{"formula": "Cu3Sn (0001) surface", "sg": "#194", "case": "4.3 Å film", "xc": "vdW-DF-cx", "DOS near EF (about ±0.2 eV) [states/eV per atom]": 0.491}
{"formula": "sphalerite zinc monoselenide (110) surface", "case": "6.0 Å film", "experiment": "electron affinity = 4.12 eV ((110) face, photoemission ionisation energy minus band gap)", "xc": "HSE06@PBE", "electron affinity χ [eV]": 3.44}
{"formula": "AlCu", "sg": "#187", "xc": "PBEsol", "remark": "doubtful", "DOS near EF (about ±0.4 eV) [states/eV per atom]": 0.234}
{"formula": "GeSi2", "sg": "#156", "case": "neutral vacant Si site (Va_Si) (site 8 of 8), 36-atom cell, Ge-rich", "xc": "r²SCAN", "remark": "doubtful: it includes the strain energy of another functional's geometry", "formation energy E_f [eV]": 3.68}
{"formula": "SrSi2 (strontium disilicide)", "sg": "#212", "case": "(001)-oriented surface, 6.6 Å film", "xc": "PBE+D3(BJ)", "WF [eV]": 3.01}
{"formula": "Y4Ga3AlN8", "sg": "Pm", "xc": "PBE", "average distance between Y and its 4 nearest neighbours [angstrom]": 2.253}
{"formula": "B2 AlCo", "sg": "#221", "xc": "r2SCAN+rVV10", "atomic volume [Å^3/atom]": 11.2}
{"formula": "In3GaTe4", "sg": "#6", "xc": "r2SCAN+rVV10", "CBM effective mass [mₑ]": 0.12}
{"formula": "PtSeTe (11-20) surface", "sg": "#156", "case": "3.9 Å film", "xc": "PBEsol", "E_surf [J/m²]": 0.70}
{"formula": "RuCo5", "sg": "#10", "xc": "PBE", "DOS near EF (about ±0.2 eV) [states/eV per atom]": 1.301, "spin polarization near EF [%]": -51.81, "maximum local spin moment [μ_B]": 1.865}
{"formula": "ε-cobalt monosilicide (001) surface", "case": "13.3 Å film", "xc": "PET-OMat-S (machine-learned potential)", "E_surf [J/m²]": 1.88}
{"formula": "α-Bi2Pd (110) surface", "sg": "#12", "case": "8.2 Å film", "xc": "r²SCAN", "remark": "doubtful: it includes the strain energy of another functional's geometry", "E_surf [J/m²]": 0.67}
{"formula": "TlBiTe2 (thallium bismuth ditelluride)", "sg": "#166", "case": "(11-20)-oriented surface, 9.0 Å film", "xc": "HSE06@PBE", "ionization potential [eV]": 4.68}
{"formula": "wurtzite-derived zinc silicon nitride (010) surface", "case": "12.5 Å film", "xc": "PBEsol", "E_surf [J/m²]": 2.18}
{"formula": "Ag2CoSn (100) surface", "sg": "#129", "case": "6.1 Å film", "xc": "PBEsol", "mean NN distance [angstrom]": 2.602, "separation of the film's two opposite outermost atomic planes [angstrom]": 4.278, "shortest nearest-neighbor distance [angstrom]": 2.457}
{"formula": "PdNiSi2", "sg": "#31", "xc": "vdW-DF", "DOS near EF (about ±0.4 eV) [states/eV per atom]": 0.287}
{"formula": "Mo3ReS8", "sg": "#25", "case": "neutral S-on-Mo antisite (S_Mo) (site 3 of 3), 24-atom cell", "xc": "PBE+rVV10L", "DOS near EF (about ±0.4 eV) [states/eV per atom]": 0.404}
{"formula": "Au (gold)", "case": "film with its surfaces parallel to the (110) planes, about 13 Å thick, with Pd for the outermost Au", "xc": "PBE", "remark": "doubtful", "DOS near EF (about ±0.2 eV) [states/eV per atom]": 0.429}
{"formula": "2H-carborundum", "sg": "#186", "experiment": "band gap = 3.3 eV (2H)", "xc": "PBE", "theoretical Eg [eV]": 2.30}
{"formula": "Hf2VCN2 (010) surface", "sg": "#44", "case": "6.6 Å film", "xc": "PBEsol", "remark": "doubtful", "E_surf [J/m²]": 1.53}
{"formula": "InGa3S4", "sg": "#156", "case": "Si-on-Ga substitution (Si_Ga) (site 1 of 3), 1 in 12", "xc": "r2SCAN0", "remark": "doubtful", "theoretical largest Eg near the Fermi energy [eV]": 2.007, "net spin magnetic moment per cell [μ_B]": 0.500, "maximum local spin moment [μ_B]": 0.028}
{"formula": "InAl", "sg": "Pm", "xc": "PET-OMat-S (machine-learned potential)", "remark": "doubtful: it relaxed to a cell whose proportions differ from the given one's by over 8%", "formation energy [eV/atom]": 0.15}
{"formula": "NbSi6C7", "sg": "#160", "case": "P-on-Si substitution (P_Si) (site 5 of 6), 4.17% P", "xc": "GFN1-xTB (tight binding)", "DOS near EF (about ±0.4 eV) [states/eV per atom]": 0.245}
{"formula": "MoCoSi", "sg": "F-43m", "case": "(110) surface, 7.8 Å film", "xc": "PBEsol", "E_surf [J/m²]": 2.12}
{"formula": "CdZnSeTe (11-20) surface", "sg": "#156", "case": "8.7 Å film", "xc": "PBEsol", "electron affinity χ [eV]": 4.06}
{"formula": "MoSSe", "case": "Cl-on-Se substitution (Cl_Se) in a sheet, 14.3% Cl", "xc": "PBE", "geometric thickness (center to center of the outermost atoms) [angstrom]": 3.241, "average distance from the dopant site to its 3 nearest neighbors [angstrom]": 2.530, "areal strain based on area per atom [%]": -0.190}
{"formula": "Hf2ZrW2N5", "sg": "Imm2", "xc": "PBEsol", "formation energy [eV/atom]": -1.24}
{"formula": "Y2ScInN4 (010) surface", "sg": "#8", "case": "8.4 Å film", "xc": "PBE", "mean NN distance [angstrom]": 2.200, "separation of the film's two opposite outermost atomic planes [angstrom]": 6.837, "shortest nearest-neighbor distance [angstrom]": 2.023}
{"formula": "PbCdSeTe (11-20) surface", "sg": "#160", "case": "8.7 Å film", "xc": "PBE", "mean NN distance [angstrom]": 2.703, "separation of the film's two opposite outermost atomic planes [angstrom]": 7.911, "shortest nearest-neighbor distance [angstrom]": 2.576}
{"formula": "GeSn2S3Se3", "sg": "#8", "xc": "LDA", "atomic volume [Å^3/atom]": 22.3}
{"formula": "MnCoNi2 (110) surface", "sg": "#47", "case": "6.2 Å film", "xc": "PBE", "remark": "doubtful", "total magnetic moment per atom [Bohr magnetons per atom]": 1.67}
{"formula": "CdZnS2 (11-20) surface", "sg": "#160", "case": "7.9 Å film", "xc": "PBEsol", "ionization potential [eV]": 6.04}